Calculated properties

Q: What does DFT-PBEsol give for the (111) surface plane of Pd in Fm-3m (4.5 Å film) (remark: doubtful)?
A: The DOS near E_F (about ±0.2 eV) is 2.313 states/eV per atom.

Q: What does DFT-PBEsol give for bcc Fe in Im-3m?
A: The DOS near E_F (about ±0.2 eV) is 0.950 states/eV per atom, the mean magnitude of the group velocity on the Fermi surface is 4.166 10⁵ m/s, the spin polarization around the Fermi energy is 44.73 % and the maximum atom-resolved spin moment is 2.086 μ_B.
When it is measured, the ordered moment is 2.2 μB (for Fe, neutron scattering).

Q: What does DFT-PBEsol give for a neutral vacancy on the Zr sublattice (V_Zr) in ZrTiO4 (zirconium titanium oxide) in P2/c (36-atom cell)?
A: The total spin magnetic moment of the cell is 0.000 μ_B.

Q: What does MACE-MPA-0 (machine-learned potential) give for Te in Pm-3m?
A: The V/N is 32.6 Å³/atom.
When Te (P3121) is measured, the volume is 34.00 Å³/atom (diffraction).

Task: estimate the DFT (LDA) result for O substituting for N (site 2 of 2) in Ti4CN3 in R-3m (8.33% O).
Answer: DOS near E_F (about ±0.4 eV) 0.356 states/eV per atom

Task: estimate the DFT-PBE result for GeNi3PtSi3 in Pm (remark: doubtful: it includes the strain energy of another functional's geometry).
Answer: E_form -0.48 eV atom⁻¹

Task: estimate the PW91 result for the (110) surface plane of carobbiite (FK) (9.4 Å film) (remark: doubtful: it includes the strain energy of another functional's geometry).
Answer: E_surf 0.40 J/m²

Q: What does GFN1-xTB (tight binding) give for GeSi in P-6m2 (under +0.8% of biaxial strain in the (0001) plane)?
A: The calculated HOMO-LUMO gap is 0.065 eV.

Task: estimate the DFT-PBE result for S substituting for As in ScAlAs2 in R-3m (7.14% S).
Answer: DOS near E_F (about ±0.4 eV) 0.252 states/eV per atom

Q: What does LAK give for Ge2MgO6Zn in R3?
A: The calculated energy gap is 3.64 eV.

Task: estimate the DFT-PBEsol result for B at the C position (B_C) (next to 6 Ta) in Ta2TiC3 (tantalum titanium carbide) in P-3m1 (1 in 12).
Answer: substitutional energy 0.13 eV

Task: estimate the RPBE result for a neutral H interstitial (H_i) in trigonal Se (27-atom cell).
Answer: calculated HOMO-LUMO gap 0.000 eV

Task: estimate the MACE-MPA-0 (machine-learned potential) result for the (11-20) surface of ZnCd2Se2Te in P3m1 (6.6 Å film).
Answer: E_surf 0.26 J/m²

Task: estimate the MACE-MPA-0 (machine-learned potential) result for the (010) surface of LaYO3 in P21/m (5.6 Å film).
Answer: E_surf 1.18 J/m²

Q: What does GFN1-xTB (tight binding) give for CCrN3Ti7 in C2?
A: The incompressibility is 209 GPa.

Task: estimate the DFT (r2SCAN) result for the Ta-W-Mo compound TaWMo in Amm2.
Answer: a 3.204 Å, lattice parameter b 4.530 Å, c-axis length 13.60 Å, ρ 15.50 g/cm³, average nearest-neighbour interatomic distance 2.758 Å and shortest interatomic distance 2.742 Å

Q: What does DFT (LDA) give for TiSe (titanium selenide) in Pnma (remark: doubtful: it includes the strain energy of another functional's geometry)?
A: The E_form is -1.22 eV atom⁻¹.
In experiments on TiSe (phase not stated), the formation enthalpy is -222 kJ/mol (298.15 K, provisional value, uncertainty 42 kJ/mol, phase homogeneity range uncertain, calorimetry).

Task: estimate the PET-OMat-S (machine-learned potential) result for Li3AgBe4P4 in I4mm.
Answer: incompressibility 71 GPa

Task: estimate the TPSS result for rock-salt BrNa.
Answer: incompressibility 18 GPa
Measurements on it find a bulk modulus of 20.5 GPa.

Q: What does DFT (r2SCAN) give for P at the Ge position (P_Ge) in SnGe (tin germanide) in P-3m1 (1 in 18)?
A: The a is 4.326 Å, the c-axis length is 7.161 Å, the average distance from the dopant site to its 4 nearest neighbors is 2.562 Å and the ΔV_atom/V_atom is 0.048 %.

Task: estimate the DFT-PBEsol result for a (001) film of TiSi (about 10 Å thick).
Answer: work function 4.14 eV

Q: What does hybrid DFT (HSE06) give for the (010) surface plane of In2GaSb3 (indium gallium antimonide) in Imm2 (20.3 Å film)?
A: The EA is 3.97 eV.

Q: What does r²SCAN+D3(BJ) give for Bi3SbS2Te3Se in Cm?
A: The directionally averaged hole effective mass (harmonic mean) is 0.157 m_0 and the mixing energy relative to Bi3SbS2Te4 and Bi3SbS2Se4 in the Cm structure is 7.848 meV/atom.

Task: estimate the SCAN result for Ga at the Zn position (Ga_Zn) (next to 3 S and 1 Te) in STeZn2 in R3m (25% Ga).
Answer: calculated HOMO-LUMO gap 0.000 eV

Task: estimate the DFT (r2SCAN) result for the (010) surface of TaNbSe3 in P21/m (6.9 Å film).
Answer: DOS near E_F (about ±0.2 eV) 0.453 states/eV per atom

Task: estimate the HSE06@PBE result for a two-dimensional (2D) nanosheet of Sb4Se3Te3 in Cm (1 layer) (remark: doubtful).
Answer: EA 4.42 eV

Task: estimate the DFT-PBEsol result for Cl at the S position (Cl_S) in CSZr2 MAX phase (1 in 8).
Answer: DOS near E_F (about ±0.4 eV) 0.247 states/eV per atom

Task: estimate the PET-MAD-S 1.6 (machine-learned potential) result for a substitutional B dopant (B_Ge) (site 2 of 2) in 4H-Ge (1 in 32).
Answer: substitutional energy 0.81 eV

Task: estimate the WC result for the (100) surface plane of LaMnRuSi2 (lanthanum manganese ruthenium silicide) in I-4m2 (4.1 Å film).
Answer: work function 3.33 eV

Q: What does PBE+D3(BJ) give for a neutral Li interstitial (Li_i) in Hf2Zr2SnS10 (hafnium zirconium tin sulfide) in P-3m1 (45-atom cell, from the pure elements)?
A: The defect formation enthalpy ΔH_f is -1.75 eV.

Task: estimate the DFT-PBEsol result for the (001) surface of OsSe2 in Pa-3 (8.9 Å film).
Answer: E_surf 1.39 J/m²

Task: estimate the DFT (LDA) result for the (100) surface plane of Ni2GaSb (nickel gallium antimonide) in Pmn2_1 (3.6 Å film) (remark: doubtful: it includes the strain energy of another functional's geometry).
Answer: E_surf 1.35 J/m²